As measured, MoAs2 (C2) has a volume of 16.77 Å³/atom (diffraction).
Task: estimate the the learned potential PET-MAD, at its own relaxed structure and not DFT's result for orthorhombic molybdenum diarsenide (MoAs₂) (space group Cmce, no. 64).
Answer: MLIP-relaxed volume 17.60 Å^3/atom, ML-potential energy of formation for structures optimised with the same potential -0.106 eV/atom and energy relative to competing phases from a machine-learning potential at its own optimized geometries 192 meV/atom

Q: What does DFT-PBEsol give for AcFeNi2 (space group R-3m)?
A: The density ρ is 9.17 g/cm³, the ΔE vs. competing phases is 55 meV/atom and the density of states at the Fermi level is 0.59 per eV per atom.

Task: estimate the DFT-r2SCAN result for full-Heusler MnCo₂As.
Answer: magnetization M 1.50 μ_B/atom

Q: What does HSE06+D3 give for KMg2SbTe (space group Pnma)?
A: The calculated lowest direct bandgap is 1.94 eV, the density ρ is 3.73 g/cm³ and the ΔE vs. competing phases is 31 meV/atom.

Q: What does DFT-r2SCAN give for monoclinic lithium manganese gallium telluride Li₄Mn₃Ga₂Te₉ (space group C2, no. 5)?
A: The volume is 30.4 Å^3/atom.

Task: estimate the DFT-r2SCAN result for orthorhombic SrTa₃Au intermetallic (space group Pmma, no. 51).
Answer: density ρ 11.95 g/cm³, ΔE vs. competing phases 57 meV/atom and crystal binding energy relative to isolated atoms 6.09 eV/atom

Q: What does r²SCANh give for hexagonal Li₃Mo₄O₅N₃ (space group P6₃mc, no. 186)?
A: The heat of formation is -1.61 eV/atom.

Task: estimate the DFT-r2SCAN result for the (113) surface plane of tetragonal iron silicide Fe₉Si (space group P4/mmm, no. 123).
Answer: surface energy per unit area 2.51 J m⁻²

Task: estimate the r²SCAN+DMFT at 600 K with a fixed double counting result for hexagonal gallium chromium titanium nitride GaCr₂TiN₂ (space group P6₃/mmc, no. 194) (double counting: fixed, bands: r2scan, kelvin: 600).
Answer: magnetic-ion character at the poorer band edge in DMFT, set to 0 if gapless or if a wide band determines the gap 0.00 %

Q: What does DFT-HSE06 give for La2CuTiO6 (space group C2/c)?
A: The magnetization M is 0.00 μ_B/atom.

Task: estimate the DFT-HSE06 result for hexagonal cobalt molybdenum nitride CoMoN₂ (space group P6₃/mmc, no. 194).
Answer: calculated lowest direct bandgap 1.46 eV

Q: What does DFT-r2SCAN give for tetragonal LaMn₄Al₈ intermetallic (space group I4/mmm, no. 139)?
A: The G is 73 GPa and the E-modulus is 172 GPa.

Q: What does r²SCAN+rVV10 give for monoclinic titanium platinum phosphide Ti₃PtP₂ (space group Pm, no. 6)?
A: The heat of formation is -1.16 eV/atom.

Task: estimate the r²SCAN+rVV10 result for Cu2Sn2O5 (space group P1).
Answer: volume 12.0 Å^3/atom

Q: What does r²SCAN+rVV10 give for tetragonal copper manganese telluride Cu₂Mn₃Te₄ (space group I-42m, no. 121)?
A: The volume is 25.5 Å^3/atom.

Task: estimate the LAK result for cubic rubidium potassium phosphide RbK₂P (space group Fm-3m, no. 225).
Answer: volume 31.1 Å^3/atom

Q: What does G₀W₀@r²SCAN give for triclinic Li₂Se₂O₇ (space group P-1, no. 2)?
A: The minimum direct band gap E_g (G0W0 on r2SCAN) is 7.35 eV and the energy difference between the lowest direct and fundamental quasiparticle gaps (G₀W₀, r²SCAN starting point) is 0.00 eV.

Task: estimate the DFT-r2SCAN result for orthorhombic lanthanum thorium manganese carbide LaTh₂Mn₃C₆ (space group Amm2, no. 38).
Answer: density ρ 8.15 g/cm³, ΔE vs. competing phases 15 meV/atom, crystal binding energy relative to isolated atoms 6.23 eV/atom and density of states at the Fermi level 0.24 per eV per atom

Q: What does r²SCAN+rVV10 give for tetragonal HgCdSi₂P₄ (space group I-4, no. 82)?
A: The magnetization M is 0.00 μ_B/atom.

Task: estimate the DFT-r2SCAN result for the (110) surface plane of triclinic cobalt palladium silicide CoPd₅Si₂ (space group P-1, no. 2).
Answer: E_vac − E_F 4.97 eV

Q: What does r²SCAN+U give for MnFe(PO4)2 (space group Pmc21)?
A: The maximum magnetic moment on an individual atom is 3.98 μB, the saturation magnetic polarisation J_s is 0.00 T and the min(E_non-FM) − E_FM is -32 meV per magnetic atom.

Task: estimate the LAK result for trigonal cesium rubidium potassium phosphide Cs₂RbK₆P₃ (space group P-3m1, no. 164).
Answer: heat of formation -0.34 eV/atom

Q: What does a fit to the RPA's screening (on r²SCAN's bands) give for monoclinic lanthanum molybdenum nitride LaMoN₃ (space group C2/c, no. 15)?
A: The screening parameter is 1.34 Å⁻¹.

Measurements on Al2TiO5 (orthorhombic, Cmcm) find a density of 3.62 g/cm³.
Q: What does DFT-r2SCAN give for Al2TiO5 (space group C2/c) (no spin)?
A: The density ρ is 4.11 g/cm³ and the crystal binding energy relative to isolated atoms is 6.55 eV/atom.